Task: estimate the SevenNet-l3i5 (machine-learned potential) result for wurtzite GaSb [P63mc] (-2.4% uniaxial strain along [11-20]) (remark: without LO-TO splitting).
Answer: maximum zone-center phonon frequency (no LO-TO splitting) 178 cm^-1
Measurements on unstrained GaSb (zinc blende, F-43m) find a highest zone-centre phonon of 225.6 cm⁻¹ (Raman scattering).